First-principles data

With r2SCAN, we obtain for tetragonal ordered PbZr<sub>0.5</sub>Ti<sub>0.5</sub>O<sub>3</sub> [P4mm] ((001) plane strained biaxially by +2.4%, remaining dimensions unchanged) a mean nearest-neighbour distance of 2.087 angstrom, a minimum first-shell distance around O of 1.769 angstrom and a longest center-to-vertex distance in the O coordination polyhedron of 2.239 angstrom.
Calculations on trigonal In6 N1 P5 [P31m] with MACE-MPA-0 (machine-learned potential) yield a wavenumber of the lowest-lying optical phonon at the Brillouin zone centre (negative if imaginary) of 58.90 cm^-1.
Calculations on orthorhombic B1 C7 Cs1 [Amm2] with PBE yield a heat of formation of -0.21 eV atom⁻¹.
Calculations on wurtzite Si<sub>0.5</sub>Ge<sub>0.5</sub> with PBE yield an isotropic shear modulus μ (Hill approximation) of 55.02 GPa, a VRH Young's modulus of 132.6 GPa and a relative energy vs. the I-4m2 polymorph of 22.28 meV atom⁻¹.
With SCAN, we obtain for monoclinic Bi1 Cl1 Mn1 S2 [C2/m] ((001) in-plane biaxial strain of +3%) a maximum atom-resolved spin moment of 4.486 μ_B.
With PBE, we obtain for trigonal Pb3 Se1 Te2 [P-3m1] (P = 1 GPa) an average volume per atom of 32.6 Å³/atom.
With PBE, we obtain for NbSi2C3 [I-4m2] a density of electronic states g(E) within roughly 0.2 eV on either side of the Fermi level of 0.437 states/eV per atom.
With Stillinger-Weber (force field), we obtain for 24R-zinc sulphide [R3m] ((11-20) in-plane biaxial strain of +1.5%) an average volume per atom of 20.0 Å³/atom. In experiments on unstrained ZnS (16-layer polytype, P63mc), the volume is 19.78 Å³/atom (diffraction).
Calculations on LaGa2 [P6/mmm] (on the lattice of YGa2) with revTPSS yield a density of electronic states g(E) within roughly 0.2 eV on either side of the Fermi level of 0.626 states/eV per atom and a ⟨v<sub>F</sub>⟩ of 4.301 10⁵ m/s.
Calculations on monoclinic Ni3 Pt1 Si4 [Pm] (+3% uniaxial strain parallel to [010]) with CHGNet 0.3.0 (machine-learned potential) yield an average volume per atom of 13.1 Å³/atom.
Calculations on monoclinic Al1 Ga1 S3 [Cc] ((001) in-plane biaxial strain of -1.5%) with PBEsol yield an average volume per atom of 20.7 Å³/atom.
With rVV10, we obtain for trigonal C3 Si2 Ta1 [P3m1] a density of electronic states g(E) within roughly 0.2 eV on either side of the Fermi level of 0.394 states/eV per atom.